Simulation summary

Q: What does r²SCAN+rVV10 give for Cs₂ZrO₂F₂ in I4/mmm?
A: The calculated Eg is 3.5 eV.

When SrTe (Fm-3m) is measured, the smallest direct gap is 3.6 eV (optical spectroscopy).
Q: What does r²SCAN+rVV10 give for B1 strontium telluride?
A: The calculated Eg is 2.1 eV.

Q: What does HSE06 give for magnesium indium selenide (MgIn₂Se₄) in P2₁/m?
A: The calculated Eg is 1.9 eV.

Q: What does HSE06 give for CsKTlAsS₃ in P1?
A: The calculated Eg is 2.9 eV.

Q: What does HSE06 give for Sr2CaICl5 in Pca21?
A: The calculated Eg is 5.2 eV.

Experiment gives Tl3SbS3 (R3m) a band gap of 1.48 eV (direct).
Task: estimate the HSE06 result for Tl₃SbS₃ in R3m.
Answer: calculated Eg 1.9 eV

Q: What does GW (G₀W₀@r²SCAN) give for YMgPS in P3m1?
A: The calculated Eg is 2.6 eV.

Experimentally, CuTeCl (I41/amd) has an optical gap of 1.4 eV (single crystal, 298 K, spectral reflectance).
Q: What does HSE06 give for CuTeCl in Cmcm?
A: The calculated Eg is 0.5 eV.

Q: What does HSE06 give for TiSi₁₇N₂₄ in Pm?
A: The calculated Eg is 4.0 eV.

Task: estimate the r2SCAN result for RbScTe₂ in R3̄m.
Answer: calculated Eg 1.2 eV

Q: What does HSE06 give for ScMoCrGa in P42/mmc?
A: The calculated Eg is 0.5 eV.

Q: What does r2SCAN give for Rb₆Cd₈O₁₁ in C2/c?
A: The calculated Eg is 0.9 eV.

Q: What does DD-r²SCANH with spin-orbit coupling give for CdZnGe₂O₆ in P2₁/c?
A: The calculated Eg is 4.9 eV.

Task: estimate the evGW0 result for KLiZnS₂ in I4̄m2.
Answer: calculated Eg 4.6 eV

Task: estimate the DD-RSH-CAM with spin-orbit coupling result for SrHg₂O₂ in C2/m.
Answer: calculated Eg 3.1 eV

Task: estimate the PBEsol result for Rb₂AgRhBr₆ in P3̄m1.
Answer: calculated Eg 1.0 eV

Task: estimate the HSE06 result for SnGeF₄ in C2.
Answer: calculated Eg 4.7 eV

Q: What does r2SCAN give for Yb₄Pd₇Ge₆ in Im3̄m?
A: The calculated Eg is 0.0 eV.

Q: What does r2SCAN give for rubidium auride (RbAu) in Fm3̄m?
A: The calculated Eg is 2.5 eV.

Q: What does PBEsol give for IrGa3 in P42/mnm?
A: The calculated Eg is 0.0 eV.

Q: What does HSE06+D3 give for NH4InCl4 in I41/a?
A: The calculated Eg is 5.2 eV.

Q: What does DD-r²SCANH with spin-orbit coupling give for strontium metavanadate (SrV₂O₆) in C2/m?
A: The calculated Eg is 5.9 eV.

Q: What does HSE06+D3 give for BiAsO₃ in P2₁/c?
A: The calculated Eg is 4.5 eV.

Experiment gives SrO (Fm-3m) a band gap of 5.7 eV.
Q: What does evGW0 give for rock-salt SrO in Fm-3m?
A: The calculated Eg is 5.8 eV.

Task: estimate the HSE06 result for ullmannite-type IrSbSe.
Answer: calculated Eg 1.9 eV

Task: estimate the DD-r²SCANH with spin-orbit coupling result for WTeO₆ in P312.
Answer: calculated Eg 3.9 eV

Task: estimate the HSE06 result for Be3As2 in Pn-3m.
Answer: calculated Eg 0.6 eV

Task: estimate the r2SCAN result for AcBiNb₂O₈ in C2.
Answer: calculated Eg 3.5 eV

Task: estimate the HSE06 result for GeSb2Se4 in R-3m.
Answer: calculated Eg 0.5 eV

Q: What does r²SCAN+rVV10 give for KB₂F₇ in C2?
A: The calculated Eg is 9.3 eV.

As measured, AgGaSiSe4 (orthorhombic) has a band gap of 2.42 eV (100 K).
Task: estimate the HSE06 result for AgGaSiSe₄ in I4̄.
Answer: calculated Eg 2.7 eV

Q: What does HSE06 give for Mg₂SnGeP₄ in I4̄2m?
A: The calculated Eg is 1.3 eV.